DFT results

At the r²SCAN level, PbNi2Sb3O8 in No. 40 shows a magnetic moment per atom of 0.00 μ_B/atom. According to r²SCAN, NbTiSr2O6 in No. 123 has a lattice parameter a of 5.620 Å, a lattice constant c of 3.989 Å, a density of 5.429 g/cm^3, an average nearest-neighbor distance of 2.150 Å, a shortest Ti–X distance (X in the first shell) of 1.980 Å and a largest Ti–ligand distance in the first coordination shell of 1.995 Å. At the PBE0@PBE level, SnSSe in No. 156 (+1.2% biaxial strain in the (0001) plane) shows a calculated minimum direct band gap of 2.115 eV. At the SCAN level, TaWCo6 in P4/mmm (remark: doubtful) shows a cell volume per atom of 11.4 Å³ per atom. At the r²SCAN level, Ge4SSe3 in No. 9 (remark: doubtful: it includes the strain energy of another functional's geometry) shows an E − E(Pm ordering) of -0.466 meV per atom. According to MACE-MPA-0 (machine-learned potential), KLaZr2O6 in P4/mmm has a GH of 79.35 GPa, an E_VRH of 205.0 GPa, a C11 of 291.8 GPa, a C12 of 82.66 GPa, a C13 of 99.61 GPa and a C33 of 334.3 GPa. At the PBEsol level, MoWGeSi3 in No. 8 (+3% biaxial strain in the (001) plane, other dimensions held) shows a density of electronic states g(E) within roughly 0.2 eV on either side of the Fermi level of 0.154 states/eV per atom, a strain energy per atom of 38.63 meV per atom and an average in-plane stress (tensile positive) of 13.99 GPa. At the PET-OMAD-S (machine-learned potential) level, Pt2PbS2Te in No. 115 (+1.6% biaxial strain in the (100) plane, other dimensions held) shows a strain energy per atom of 4.464 meV per atom and an average in-plane stress (tensile positive) of 1.738 GPa. According to WC, VTaO5 in No. 31 (+0.8% biaxial strain in the (010) plane) has a strain energy per atom of 1.749 meV per atom and an average in-plane stress (tensile positive) of 2.656 GPa. According to LDA, MoWS4 in No. 164 (-1% biaxial strain in the (0001) plane) has a calculated energy band gap of 0.73 eV. When unstrained MoWS4 (alloy, P63/mmc) is measured, the band gap is 1.4 eV (photoluminescence at ambient conditions). According to r²SCAN, AlScYLaO6 in No. 146 (+1.6% biaxial strain in the (10-10) plane) (remark: doubtful) has an average electron effective mass of 3.70 m₀. At the r²SCAN level, SnGe9 in No. 44 (-3% biaxial strain in the (100) plane, other dimensions held) shows a strain energy per atom of 25.87 meV per atom and an average in-plane stress (tensile positive) of -5.910 GPa.